When substitutional P on the O site (P(O)) (site 2 of 2) in germania (space group I-4, #82) (1 in 24) is calculated with HSE06, the theoretical largest energy gap near the Fermi level is 2.839 eV, the theoretical HOMO-LUMO energy gap ΔEHL is 2.839 eV, the total spin magnetic moment of the cell is 1 μ_B and the highest spin moment of any atom is 0.495 μ_B. As measured, undoped GeO2 (rutile, P42/mnm) has a band gap of 4.68 eV (10 K, optical absorption). When Al substituting for B in SrB2F8 (space group C2/m) (1 in 8) is calculated with LDA (remark: doubtful: it includes the strain energy of another functional's geometry), the energy of substitution is -1.4 eV. We ran HISS on the (010) surface of BaCu2Sb2Se6 (space group P-1) (6.8 Å film) and found that its theoretical VBM–CBM gap is 1.5 eV. We ran HSE06 on substitutional Cl on the F site (Cl(F)) in HgGeF₆ (space group R-3, #148) (1 in 24) and found that its a-axis lattice constant is 5.435 Å, its cell parameter along the c axis is 14.31 Å, its avg. dopant–NN distance is 2.320 Å and its relative change in volume per atom is 3.849 %. When LiAg3ZrSe4 (space group P-43m) is calculated with TM, the theoretical VBM–CBM gap is 1.4 eV. We ran LDA on SrAgCu₂ (11-20) (space group R3m, #160) (6.4 Å film) and found that its work function Φ is 3.3 eV. When Ca₂HfO₄ (100) (space group Pbam, #55) (14.2 Å film) is calculated with HSE06, the ionization potential is 6.6 eV. We ran HSE06 on Ba₂Y₂LiCuSe₆ (space group Pm, #6) and found that its theoretical VBM–CBM gap is 1.9 eV. We ran DD-r2SCANH on Mg₆NiO₈ (space group Fm-3m, #225) and found that its theoretical largest energy gap near the Fermi level is 4.376 eV and its theoretical HOMO-LUMO energy gap ΔEHL is 4.376 eV. We ran r2SCAN on a neutral missing Sb atom (v(Sb)) (site 1 of 3) in Ga₂PSb (space group P1, #1) (24-atom cell) and found that its theoretical HOMO-LUMO energy gap ΔEHL is 0.000 eV. We ran HSE06 on Y₆Bi₅Te (010) (space group C2/m, #12) (6.6 Å film) (remark: doubtful: it includes the strain energy of another functional's geometry) and found that its E_surf is 1.1 J/m^2. When Ni substituting for Ga in V2GaC (space group P63/mmc) (1 in 8) is calculated with HSEsol+SOC, the density of states N(E) averaged over approximately EF ± 0.4 eV is 0.405 states/eV per atom. When a neutral Pd vacancy in Fe2RhPd (space group P4/mmm) (32-atom cell) is calculated with PBEsol+DMFT, the largest paramagnetic-state d-shell local moment at long times is 2.771 μ_B and the maximum short-time (τ = 0) d-shell moment is 2.940 μ_B. When substitutional In on the Cd site (In(Cd)) (site 4 of 4) in Cd₂ZnS₂Te (space group P3m1, #156) (6.25% In) is calculated with HSE03 (remark: doubtful), the theoretical largest energy gap near the Fermi level is 0.653 eV. When Al₂Ga₃P₅ (space group Imm2, #44) is calculated with GFN1-xTB (tight binding), the cell volume per atom is 22 A^3/atom. We ran SevenNet-l3i5 (machine-learned potential) on a neutral missing Co atom (v(Co)) (site 1 of 3) in NbWMoCo₅ (space group Amm2, #38) (32-atom cell, from the pure elements) and found that its ΔEf is 1.1 eV. We ran HSE06 on RhCu₅ (100) (space group Cmmm, #65) (5.5 Å film) (remark: doubtful: it includes the strain energy of another functional's geometry) and found that its E_surf is 1.6 J/m^2. When BaIrGaO₆ (space group P312, #149) is calculated with LDA, the density of states N(E) averaged over approximately EF ± 0.2 eV is 0.618 states/eV per atom. We ran r2SCAN on the (100) surface of Mg6AuZn (space group I4/mmm) (4.6 Å film) and found that its density of states N(E) averaged over approximately EF ± 0.2 eV is 0.378 states/eV per atom. We ran r2SCAN on substitutional Pd on the Pt site (Pd(Pt)) (site 1 of 3) in Ta₄Pt₅Zn (space group P4/mmm, #123) (20% Pd) and found that its density of states N(E) averaged over approximately EF ± 0.4 eV is 0.504 states/eV per atom. When Ca₃Sc₂HfAs₆ (space group C2/m, #12) is calculated with MACE-MPA-0 (machine-learned potential), the bulk modulus B is 65 GPa. We ran r2SCAN+SOC on SrCa₂Mg₂Ga₂ (11-20) (space group R-3m, #166) (7.3 Å film) and found that its density of states N(E) averaged over approximately EF ± 0.2 eV is 0.875 states/eV per atom. When Zr₂Ir₂CoNiAl₂ (space group P-4m2, #115) is calculated with PBEsol, the density of states N(E) averaged over approximately EF ± 0.4 eV is 0.561 states/eV per atom, the spin polarization near the Fermi level is 12.15 %, the highest spin moment of any atom is 1.047 μ_B, the E_MAE (easy axis > 0) is 0.003 meV/atom, the MAE density (easy axis if positive) is 0.036 MJ/m³ and the orbital magnetic moment of the most magnetic element is 0.022 μ_B. When neutral Li at an interstitial site (Liᵢ) in Cr₂MnZnF₈ (space group C2/m, #12) (24-atom cell) is calculated with HSE06 (remark: not the ground state), the theoretical largest energy gap near the Fermi level is 2.416 eV, the theoretical HOMO-LUMO energy gap ΔEHL is 2.416 eV, the total spin magnetic moment of the cell is 25 μ_B and the highest spin moment of any atom is 4.425 μ_B. When BeCdO₂ (110) (space group I-42d, #122) (9.8 Å film) is calculated with r2SCAN, the ionization potential is 6.1 eV. We ran TM on substitutional Pt on the Pd site (Pt(Pd)) in PdAuIn₂ (space group P4/mmm, #123) (1 in 8) (remark: doubtful: it includes the strain energy of another functional's geometry) and found that its energy of substitution is 0.2 eV. When Zn₅Se₂Te₃ (space group Imm2, #44) is calculated with MACE-MPA-0 (machine-learned potential), the G_Hill is 21.97 GPa, the E_VRH is 57.09 GPa, the Poisson's ratio (Hill) is 0.299, the isotropic aggregate VP is 3.809 km/s, the aggregate shear-wave velocity VS is 2.039 km/s and the θD from the mean sound velocity is 225.3 K. We ran r2SCAN on the (010) surface of SnPtO4 (space group Cmmm) (13.2 Å film) and found that its E_surf is 1.3 J/m^2. We ran PBEsol on MgYRh (space group P31m, #157) and found that its density of states N(E) averaged over approximately EF ± 0.4 eV is 0.546 states/eV per atom. We ran r2SCAN+D3(BJ) on substitutional Sr on the Na site (Sr(Na)) in Na₂H₆PtO₆ (space group P-3, #147) (16.7% Sr) and found that its total spin magnetic moment of the cell is 1 μ_B and its highest spin moment of any atom is 0.194 μ_B. When BaAsP2 (space group P-1) is calculated with PBEsol (remark: doubtful: the gap is so narrow that the bands may be inverted), the CBM effective mass is 0.41 m0. We ran r2SCAN on substitutional Sb on the Nb site (Sb(Nb)) in Ta₂NbMoSe₈ (space group P-6m2, #187) (1 in 4) (remark: doubtful: it includes the strain energy of another functional's geometry) and found that its energy of substitution is 4.0 eV.